Computed values

As measured, GeSe (Pnma) has a smallest direct gap of 1.52 eV (nanostructure, 4 layers, diffuse reflectance). When a two-dimensional (2D) nanosheet of alpha-germanium(II) selenide in Pnma (3-layer-thick film) is calculated with HSE06@PBE, the calculated smallest direct gap is 1.379 eV.

When PbSnTe2 in R-3m is calculated with GGA-PBEsol, the calculated smallest direct gap is 0.243 eV.

In experiments on bulk CdSe (sphalerite, F-43m), the band gap is 1.7 eV (300 K, direct). When zincblende cadmium(II) selenide(110) in F-43m (13.2-Å-thick slab) is calculated with GGA-PBE, the calculated smallest direct gap is 1.111 eV.

In experiments on ZnO (hexagonal, P63mc), the band gap is 3.3 eV. We ran HSE06@PBE on B1 zinc monoxide and found that its calculated smallest direct gap is 3.807 eV.

When a two-dimensional (2D) nanosheet of copper gallium bromide CuGaBr4 in P2/m (thickness 1 layer) is calculated with HSE, the calculated smallest direct gap is 1.847 eV.

Experiment gives C (Fd-3m) a smallest direct gap of 7.4 eV (diamond, 298 K). When diamond (carbon) is calculated with PBE+D3(BJ)-ATM, the calculated smallest direct gap is 5.615 eV.

When Ga2O3 (C2/m) is measured, the smallest direct gap is 4.9 eV (β, ARPES). We ran PBE+D4 on monoclinic gallium sesquioxide and found that its calculated smallest direct gap is 2.288 eV.

When GaSe (R3m) is measured, the band gap is 2.0 eV. When γ-GaSe in R3m is calculated with optB88-vdW, the calculated smallest direct gap is 0.915 eV.